Computed values

We ran SevenNet-0 (machine-learned potential) on rhombohedral Sb (space group R-3m) (+2% biaxial strain in the (0001) plane, other dimensions held) and found that its energy relative to the unstrained structure is 6.414 meV/atom and its avg. in-plane stress (+ = tension) is 1.491 GPa.

We ran DFT-r2SCAN on a freestanding sheet of Pb1 Se1 (on the lattice of SnSe) and found that its ionization energy is 4.2 eV.

We ran PET-OMat-S (machine-learned potential) on Li2 O7 W2 (space group P-1) (-2% biaxial strain in the (001) plane) and found that its energy relative to the unstrained structure is 4.078 meV/atom and its avg. in-plane stress (+ = tension) is -2.503 GPa.

When Ni3 Pt1 Si4 (space group Pm) is calculated with DFT-PBEsol, the volume per atom is 13 Å³/atom.

When CuAgBrI (space group R3m) is calculated with PBE+D3(BJ), the formation energy from the elements is -0.3 eV atom⁻¹.

When CoNi4Cu5 (space group P-6m2) (-1.5% biaxial strain in the (0001) plane) is calculated with DFT-PBEsol (remark: doubtful), the cell parameter a is 2.421 Å, the lattice parameter c is 20.68 Å, the density ρ is 9.670 g/cc, the mean distance to the closest neighbouring atom is 2.421 Å, the shortest Co–X distance (X in the first shell) is 2.421 Å and the longest center-to-vertex distance in the Co coordination polyhedron is 2.499 Å.

When Br1 N1 Nb1 (space group Pmn2<sub>1</sub>) is calculated with rev-vdW-DF2, the DOS near E<sub>F</sub> (about ±0.2 eV) is 0.471 states/eV per atom.

We ran AM05 on SnSi3 (space group R3m) (+0.5% uniaxial strain along [11-20]) and found that its lowest optical phonon frequency at Γ (imaginary shown as negative) is 75.29 cm-1.

When a freestanding sheet of Pb1 S2 Se2 Zr1 is calculated with DFT-PBE, the DOS near E<sub>F</sub> (about ±0.2 eV) is 0.252 states/eV per atom.

When Ba1 Pt4 Zr1 (space group F-43m) is calculated with DFT-PBEsol, the cell parameter a is 7.674 Å, the density ρ is 14.83 g/cc and the mean distance to the closest neighbouring atom is 2.864 Å.

When monoclinic HfO2 (space group P21/c) (+1% biaxial strain in the (001) plane) is calculated with DFT-PBE, the cell parameter a is 5.215 Å, the b lattice parameter is 5.260 Å, the lattice parameter c is 5.306 Å, the density ρ is 9.754 g/cc, the mean distance to the closest neighbouring atom is 2.104 Å and the shortest O–X distance (X in the first shell) is 2.071 Å. Experiment gives HfO2 (P21/c) a = 5.116, b = 5.172, c = 5.295 Å (on the paper's own axes). Experiment gives unstrained HfO2 (monoclinic, P21/c) a density of 10.3 g/cm³ (powder).

We ran MACE-MPA-0 (machine-learned potential) on Be1 Cd1 Se1 Te1 (space group P3m1) (remark: without LO-TO splitting) and found that its highest Γ-point phonon frequency is 480 cm-1.

We ran DFT-PBE on HfZr2TaN4 (space group P3m1) and found that its volume per atom is 12 Å³/atom.

We ran SevenNet-l3i5 (machine-learned potential) on Ba2 O9 Sr1 Zr3 (space group P-3m1) and found that its arithmetic mean of the Voigt and Reuss shear moduli is 85.39 GPa, its Young's modulus (Voigt–Reuss–Hill average) is 215.4 GPa, its elastic constant C<sub>11</sub> is 261.8 GPa, its elastic constant C<sub>12</sub> is 89.50 GPa, its elastic constant C<sub>13</sub> is 100.0 GPa and its elastic constant C<sub>33</sub> is 249.6 GPa.

When Bi1 O4 Ta1 (space group P-4m2) is calculated with DFT-PBE, the density ρ is 9.840 g/cc, the mean distance to the closest neighbouring atom is 2.140 Å, the cell parameter a is 3.611 Å, the lattice parameter c is 5.874 Å and the mean distance between the tantalum site and the 4 closest atoms is 2.006 Å. Experimentally, Bi1 O4 Ta1 (phase not stated) has a density of 9.149 g/cm³ (from XRD lattice parameters).

We ran PBE+D3 on As1 H1 O3 (space group R-3) and found that its formation energy from the elements is -0.7 eV atom⁻¹.

We ran GLLB-SC on cubic Li<sub>3</sub>Sb (-2.4% biaxial strain in the (111) plane) and found that its calculated smallest direct gap is 3.363 eV. Experiment gives Li3Sb (Fm-3m) a smallest direct gap of 3.1 eV (film, optical).

When Ge1 La1 O8 Si1 Ta1 (space group I-4m2) (-1.5% biaxial strain in the (100) plane) is calculated with DFT-PBE (remark: doubtful), the average electron effective mass is 2.26 m_e.

We ran SevenNet-l3i5 (machine-learned potential) on Sc2CuSiN4 (space group P-6m2) and found that its bulk elastic modulus is 147 GPa.

When hexagonal CsMgCl3 (space group P63/mmc) (+1% biaxial strain in the (0001) plane) is calculated with PET-OMat-S+D3(BJ) (machine-learned potential), the energy relative to the unstrained structure is 0.674 meV/atom and the avg. in-plane stress (+ = tension) is 0.377 GPa.

When alpha-GaF<sub>3</sub> (on the lattice of AlF3) is calculated with DFT-PBE (remark: without LO-TO splitting), the highest Γ-point phonon frequency is 638 cm-1.

We ran PET-OMat-S (machine-learned potential) on Nb2 O8 Ti1 W1 (space group Pmmm) (remark: without LO-TO splitting) and found that its highest Γ-point phonon frequency is 678 cm-1.

We ran DFT-PBE on ordered Sc<sub>0.75</sub>In<sub>0.25</sub>N (space group Cmmm) (-2% uniaxial strain along [001]) and found that its average electron effective mass is 0.29 m_e.

We ran PBE+D3(BJ) on ordered Ga<sub>0.5</sub>Al<sub>0.5</sub>As (space group P3m1) (at 1.5 GPa) and found that its average electron effective mass is 0.09 m_e.